Simulation summary

tetragonal NbP (I4$_{1}$md, No. 109), +3% [001] uniaxial strain, lateral dimensions fixed; DFT-PBE (remark: without LO-TO splitting); highest Γ-point phonon frequency: 367 1/cm [expt.: unstrained NbP (I41md): highest zone-centre phonon = 391 cm⁻¹ (single crystal, Raman at room temperature)]